Formula  Symmetry  System  Theory  Remark  Result  expt.
CdCoO2  R3m  -  DFT-PBEsol  not the ground state; doubtful  mean density of states in a window of roughly ±0.2 eV centred on E_F 0.639 states/eV per atom; spin polarisation of the electronic states near the Fermi level -92.31 %  -
ordered Cd0.75Zn0.25Se0.25Te0.75  No. 160  at 0.5 GPa  SCAN  -  CBM effective mass 0.08 m₀  -
In2B5P7  No. 160  -  DFT-PBEsol  -  volume 14.6 Å^3/atom  -
ordered Sn0.5Ge0.5Se  -  2D sheet, strained +2.4% along both in-plane axes  DFT-PBE  doubtful  CBM effective mass 0.23 m₀  -
ordered In0.25Ga0.75Se0.75S0.25  No. 156  uniaxial strain ε = +1.5% along [1-100]  PBE+D3(BJ)  -  strain-induced change in total energy 1.311 meV per atom; uniaxial stress (+ tensile, − compressive) 1.130 GPa  -
linnaeite (tricobalt tetrasulfide)  -  biaxially strained by +1% in the (001) plane  MACE-MPA-0 (machine-learned potential)  -  strain-induced change in total energy 1.917 meV per atom; mean in-plane normal stress in the tension-positive convention 2.106 GPa  -
HfSnO3  No. 148  biaxially strained by -3% in the (0001) plane  DFT-HSE06  -  calculated VBM–CBM gap 2.69 eV  -
VNbO4  No. 31  +2.25% [010] uniaxial strain, lateral dimensions fixed  DFT-PBEsol  -  mean distance to the closest neighbouring atom 1.924 Å; minimum first-shell coordination distance d_min of Nb 1.866 Å; longest Nb bond length in the first coordination shell 2.210 Å  -
ordered Sr0.5Ca0.5SnO3  No. 123  -  SevenNet-l3i5 (machine-learned potential)  -  volume 13.7 Å^3/atom  -
Mn2TmBaO6  No. 31  -  PBE+U  -  cell length a 7.744 Å; unit-cell edge length b 5.648 Å; lattice constant c 5.520 Å  -
hcp cobalt  No. 194  biaxially strained by -0.8% in the (0001) plane  DFT-r2SCAN  without LO-TO splitting  highest-frequency Γ mode without LO–TO splitting 121 cm⁻¹  -
STO  No. 38  at 6 GPa  rigid-ion Morse (force field)  -  volume 11.7 Å^3/atom  SrTiO3 (Pm-3m) at ambient pressure: volume = 11.91 Å³/atom (diffraction)
Co6HfGe3Si3  No. 187  -  DFT (LDA)  doubtful: it includes the strain energy of another functional's geometry  ΔH_f -0.58 eV/atom  -
AlSc2N3  No. 71  -  DFT-PBEsol  -  K_0 222 GPa  -
Fe5Co3Mn2  P4/mmm  -  DFT (LDA)  doubtful  net magnetization 1.70 μB/atom  -
GaSbSeTe2  -  2D sheet  DFT-r2SCAN  doubtful  ionisation energy 4.80 eV  -
wurtzite AlN  P63mc  +1.5% biaxial strain in the (0001) plane  DFT-PBEsol  -  calculated lowest direct band-gap energy E_dir 3.790 eV  unstrained AlN (wurtzite, P63mc): band gap = 6.2 eV (300 K, direct)
Ga2AlN3  No. 42  -  LAK  -  hole eff. mass (directional harmonic avg.) 1.012 m₀  -
zirconium germanate  No. 4  -  DFT-PBE  doubtful  hole eff. mass (directional harmonic avg.) 3.377 m₀  -
ordered Hf0.25Ti0.75O2  No. 65  biaxially strained by -0.5% in the (001) plane  DFT (LDA)  -  volume 10.5 Å^3/atom  -
Cu3CsS2  No. 164  -  DFT-PBE  -  hole eff. mass (directional harmonic avg.) 0.751 m₀  -
NiAl  R-3m  started as C2/m  DFT (LDA)  doubtful: it includes the strain energy of another functional's geometry  ΔE relative to the CuPt-type structure 1.04 meV per atom  -
ordered Si3.5Ge1.5C2  No. 8  uniaxial strain ε = +3% along [001]  DFT-PBE  -  longest Si bond length in the first coordination shell 2.039 Å; strain averaged over the two transverse directions -0.890 %  -
MoRe2O9  No. 65  -  PW91  -  lowest zone-center optical phonon frequency (negative if imaginary) 21.39 cm⁻¹  -
zinc-blende gallium arsenide  No. 216  +4.5% [110] uniaxial strain, lateral dimensions fixed  DFT (LDA)  without LO-TO splitting  highest-frequency Γ mode without LO–TO splitting 264 cm⁻¹  unstrained GaAs (F-43m): highest zone-centre phonon = 269.1 cm⁻¹ (polycrystal, 295 K, micro-Raman)
ordered Ge0.75Si0.25  No. 156  -  DFT-PBEsol  -  volume 22.0 Å^3/atom  -
Ru3Ir  Imm2  -  DFT (LDA)  -  mean density of states in a window of roughly ±0.2 eV centred on E_F 0.783 states/eV per atom; mean Fermi velocity ⟨v_F⟩ 6.112 10⁵ m/s  -
ScRuZn2  Fm-3m  -  DFT-r2SCAN  -  calculated VBM–CBM gap 0.00 eV  -
ordered Sc0.5Ga0.5N  No. 166  -  PET-OMAD-S (machine-learned potential)  -  K_0 219 GPa  -
WMoO6  Pmm2  -  HSE06@PBE  -  calculated VBM–CBM gap 1.80 eV  -
ordered Cd0.5Hg0.25Zn0.25Se  No. 8  +2% (001) biaxial strain, out-of-plane dimension fixed  DFT-PBE  doubtful: the gap is so narrow that the bands may be crossed or inverted  calculated lowest direct band-gap energy E_dir 0.063 eV  -
MoSSe  P3m1  -  PBE+D3(BJ)  -  K_0 58 GPa  -